DFT results

When RuB2 (Pmmn) is measured, the density is 7.567 g/cm³ (X-ray). r2SCAN predicts that orthorhombic ruthenium diboride has a density of 7.58 g/cm³, an energy above competing phases of -14 meV/atom, a cohesive energy of 6.54 eV/atom and a states at Fermi level of 0.18 per eV per atom.
AMSET (on HSE06's bands) predicts that alpha-cadmium diphosphide has a mobility of electrons in the photodiode of 84.9 cm²/(V s) and a mobility of holes in the photodiode of 95.3 cm²/(V s).
r2SCAN gives the zirconium monogermanide(111) surface [Cmcm] a surface energy of 1.2 J/m².
r2SCAN predicts that MgAuZn [Cmcm] has a spin polarisation of the current, negative for the minority spin of 0.00 %, a lowest plasma frequency of any direction of 5.30 eV, a highest plasma frequency of any direction of 7.97 eV, a resistivity times mean free path of 11.4 10⁻¹⁶ Ω m², a resistivity times mean free path, along the best axis of 9.5 10⁻¹⁶ Ω m² and a resistivity times mean free path, along the worst axis of 16.8 10⁻¹⁶ Ω m².
r2SCAN gives Sr2ScNbO6 [P21/c] a density of 5.19 g/cm³, an energy above competing phases of -64 meV/atom and a cohesive energy of 6.53 eV/atom.
HSE06 predicts that Ca3Ga2N4 [C2/c] has a calculated band gap of 3.2 eV.
r2SCAN predicts that LiCu2Ga4 [P4/mmm] has a resistivity at 300 K of a square wire 8 nm wide in r2SCAN, with any correction for spin-orbit coupling of 18.5 μΩ cm, a Drude lifetime of the electrons at 300 K in r2SCAN, with any correction for spin-orbit coupling of 10.1 fs, a phonon-limited resistivity at 77 K by Ziman's formula of 1.49 μΩ cm, a plasma energy in r2SCAN, with any correction for spin-orbit coupling of 7.75 eV, a rise of the phonon-limited resistivity with temperature at 300 K in r2SCAN, with any correction for spin-orbit coupling of 0.354 % per K and a ratio of the highest to the lowest resistivity by direction in r2SCAN, with any correction for spin-orbit coupling of 1.40.
As measured, K2GeSi6O15 (Cc) has a volume of 13.29 Å³/atom (diffraction). r2SCAN predicts that K2GeSi6O15 [Cc] has a volume of 13 Å³ per atom.
r2SCAN+rVV10 gives AgSn4Se8 [R-3m] a formation energy of -0.4 eV per atom.
r2SCAN predicts that the Li4Nb3TeO12(1-11) surface [P1] (remark: perhaps lowered by a distortion) has a surface energy of 0.7 J/m².
r2SCAN predicts that the Li5Ga6(001) surface [Cmmm] has a surface energy of 0.6 J/m².
r2SCAN predicts that Ca3Lu4O9 [R3] has a density of 6.96 g/cm³, an energy above competing phases of 96 meV/atom and a cohesive energy of 6.59 eV/atom.
HSE06 gives LaZnPO [P4/nmm] a volume of 18 Å³ per atom.
In the lab, CaMgSi2O6 (C2/c) shows a thermal conductivity of 5.02 W/(m K) (diopside). Boltzmann equation in PET-OMat, on a structure that the potential relaxed and DFT didn't predicts that calcium magnesium metasilicate [C2/c] (temperature: 300) has a mean lattice thermal conductivity at 300 K by the Boltzmann equation in a learned potential of 6.02 W/(m K), a lattice thermal conductivity in its best direction at 300 K by the Boltzmann equation in a learned potential of 8.78 W/(m K), a lattice thermal conductivity in its worst direction at 300 K by the Boltzmann equation in a learned potential of 4.56 W/(m K), a ratio of the best direction's lattice thermal conductivity to the worst's at 300 K by the Boltzmann equation in a learned potential of 1.93, a mean lattice thermal conductivity with one isotope of each element at 300 K by the Boltzmann equation in a learned potential of 6.07 W/(m K) and a mean width of the phonons, as a share of their frequency, at 300 K by the Boltzmann equation in a learned potential of 1.61 %.
r2SCAN gives PrPd4Ag [P4/mmm] (remark: 4f moments left out) a magnetic moment of 0.0 μB per atom.
r2SCAN, at 300 K with vibrations predicts that CaCo2O4 [Pnma] has a volume at 300 K with vibrations by r2SCAN of 9.41 Å³ per atom.
r2SCAN predicts that Mg2Pd5Sn [Pbam] has a density of 9.19 g/cm³, an energy above competing phases of -61 meV/atom, a cohesive energy of 4.07 eV/atom and a states at Fermi level of 0.20 per eV per atom.
HSE06 predicts that In5Sb3S3 [Pmm2] has a calculated band gap of 0.4 eV.
r2SCAN+rVV10 gives Sc5AsTe5 [C2/m] a bulk modulus of 61 GPa.
perturbation theory (r2SCAN) predicts that rutile germanium dioxide has an electronic permittivity, as AMSET was given it of 4.0.
r2SCAN predicts that CuAl3Sb2Te2 [P-4m2] has a magnetic moment of 0.0 μB per atom.
r2SCAN gives the (20-21) surface of Re2C [P63/mmc] a work function of 5.1 eV.
r2SCAN gives the (01-12) surface of MgHfO3 [R3c] (remark: may be polar) a surface energy of 1.9 J/m².
r2SCAN predicts that ordered V5Ge1.5Si1.5 [Fmm2] has a calculated band gap of 0.0 eV.
Boltzmann equation in r2SCAN+rVV10 gives ordered AgTe0.5S1.5 [Cc] a mean width of the phonons, as a share of their frequency, at 300 K by the Boltzmann equation in r2SCAN of 8.45 %.
r2SCAN predicts that NiAs-type palladium antimonide has a shear modulus of 34 GPa and a Young's modulus of 92 GPa.
r2SCAN predicts that ordered Mg0.75Zn0.25O [Pmn21] has a magnetic moment of 0.0 μB per atom.
r2SCAN+rVV10 predicts that Ba4SnSb [I4mm] has a density of 5.02 g/cm³, an energy above competing phases of 76 meV/atom, a cohesive energy of 3.41 eV/atom and a states at Fermi level of 0.49 per eV per atom.
r2SCAN gives MgSiAsP [I212121] an electronic permittivity by r2SCAN of 8.19.
r2SCAN predicts that CoNiPt2 [P4/mmm] has a largest atomic moment of 2.19 μB, a magnetisation of 0.82 T, a size of the spin polarisation at Fermi level of 68 % and a lead of parallel spins over the best other order of 34 meV per magnetic atom.
r2SCAN+U gives NiAs2O4 [P42/mbc] a largest atomic moment of 1.70 μB, a magnetisation of 0.00 T and a lead of parallel spins over the best other order of -7 meV per magnetic atom.
r2SCAN+rVV10 predicts that Ni3InN [Pm-3m] has a volume of 11 Å³ per atom.